orthorhombic lithium orthothiostannate / r2SCAN meta-GGA / C44: 15.6 GPa / C55: 17.1 GPa / C66: 12.1 GPa
Ba2SrNbO6 (P21/c) / r2SCAN meta-GGA / C11: 161 GPa / C12: 94.9 GPa / C13: 71.9 GPa / C22: 141 GPa / C23: 55.3 GPa / C33: 177 GPa
SrZn(OH)₄·H₂O (P1̄, triclinic) / r2SCAN meta-GGA / band gap pressure coefficient: 46.8 meV/GPa / computed dE_g/d ln V: -1.72 eV / computed hydrostatic deformation potential of the lowest direct gap (dE/d ln V): -1.62 eV / bulk modulus B: 36.7 GPa
C₈H₈Br₂O₆ (P2₁/c, monoclinic) / r2SCAN+rVV10 / volume: 11 Å3/atom; vs observed: volume = 11.64 Å³/atom (293 K, diffraction)
RhAuSb₄ (P2₁/c, monoclinic) / r2SCAN meta-GGA / ΔEf: -0.3 eV per atom
Ca2PdRuO6 (C2/m) / r2SCAN meta-GGA / shear modulus μ: 51.7 GPa / Young's modulus: 141 GPa / Poisson's ratio: 0.36 / crystallographic density Dx: 5.48 g/cm³ / bulk modulus B: 165 GPa / universal anisotropy index A^U: 1.2
AlSbO4 (Pnc2) / r2SCAN meta-GGA / CBM effective mass: 0.34 m0
RhIr4 (I4/m) / r2SCAN meta-GGA / CIELAB lightness L*: 90 / CIE 1976 a* coordinate: 1 / CIE 1976 b* coordinate: -1 / C* (CIELAB color): 1